Simulation summary

tetragonal Sc2ReO5 (space group P4/n, tetragonal)
functional: MACE-MPA-0 (machine-learned potential)
remark: doubtful: the cell is unstable against strain in DFT
Voigt–Reuss–Hill shear modulus: 33.37 GPa
Hill Young's modulus EH: 91.77 GPa
elastic stiffness coefficient c11: 208.0 GPa
elastic stiffness coefficient c12: 86.81 GPa
elastic stiffness coefficient c13: 69.45 GPa
elastic stiffness coefficient c33: 236.6 GPa

cubic LiIrGa2 (space group Fm-3m, cubic)
functional: DFT-LDA
atomic volume: 13 Å3/atom
lab value: volume = 13.53 Å³/atom (diffraction)